Calculated properties

| Crystal | Symmetry | Functional | Remark | V/N [A^3/atom] | observed |
|---|---|---|---|---|---|
| calcium pyrotantalate | C2/m | DFT (r2SCAN) | - | 16.0 | Ca2Ta2O7 (Fd-3m): volume 12.67 Å³/atom (diffraction) |
| Ba4Bi7Sb | P2/m | DFT (PBEsol) | - | 34.7 | - |
| RhAgAuZn3 | I4/mmm | r2SCAN+SOC | - | 14.7 | - |
| Pd4Ni5 | I4/mmm | EAM (force field) | - | 12.9 | - |
| Sn4S2OSe3Te2 | Pm | rev-vdW-DF2 | - | 25.3 | - |
| Mg2AlNb6C3 | Cm | HSE03 | - | 15.3 | - |
| Nb4B2SnGe | P-6m2 | DFT (PBEsol) | - | 15.3 | - |
| V2Pt3 | I4/mmm | MACE-MPA-0 (machine-learned potential) | - | 14.6 | - |
| CrPdAs | Pnma | r2SCAN+rVV10 | - | 15.3 | - |
| tantalum nitride | P6_3/mmc | hybrid DFT (HSE06) | - | 10.5 | volume 9.89 Å³/atom (diffraction) |
| Mn2FeSn | F-43m | DFT (PBEsol) | doubtful | 13.0 | - |
| ScAl5As5Se | P1 | HISS | - | 18.6 | - |
| UIr2Ge2 | P4/nmm | PET-OMat-S (machine-learned potential) | not the ground state | 18.0 | - |
| Ti2NiSi2 | P4/mbm | HISS | - | 13.4 | - |
| TiTa2 | I4/mmm | EAM (force field) | - | 17.9 | - |
| Fe4PdPtNi10 | P2/m | DFT (PBEsol) | - | 11.3 | - |
| InGaAl2B2Sb6 | P1 | SevenNet-0 (machine-learned potential) | - | 26.1 | - |
| TiMo3 | Immm | hybrid DFT (HSE06) | - | 15.4 | - |
| ScPt4Au | F-43m | DFT (PBEsol) | - | 16.7 | - |
| ScMnCo2C | P4/mmm | DFT (PBEsol) | - | 10.9 | - |
| LaTaO4 | C2/c | DFT (PBEsol) | - | 13.5 | LaTaO4 (Cmc21): volume 13.70 Å³/atom (diffraction) |
| Ir2Sn3 | C2/c | DFT (PBEsol) | - | 21.3 | - |
| In4SbTe3 | I4/mmm | DFT (PBEsol) | - | 28.7 | - |
| strontium digermanide | R-3m | PET-OMAD-S (machine-learned potential) | - | 25.3 | SrGe2 (P-3m1): volume 25.11 Å³/atom (diffraction) |
| Ir5InGa4 | P4/mmm | r2SCAN+D3(BJ) | - | 14.3 | - |
| VSnS4 | Pmn2_1 | r2SCAN+rVV10 | - | 20.8 | - |
| Ni8Cu | I4/mmm | DFT (PBEsol) | - | 10.5 | - |
| Sc5Zn4Al | P4/mmm | DFT (PBEsol) | - | 18.2 | - |
| Sr2ZnPAs | P2_1/m | r2SCAN+rVV10 | - | 27.4 | - |
| Li2AgAsSeS3 | Cm | PET-MAD-S 1.6 (machine-learned potential) | - | 21.6 | - |
| MgCd3Ga5 | Fmm2 | SevenNet-l3i5 (machine-learned potential) | doubtful: it relaxed to a cell whose proportions differ from the given one's by over 8% | 20.8 | - |
| Zr5TaRu8Al2 | P2/m | PET-OMat-S (machine-learned potential) | - | 16.3 | - |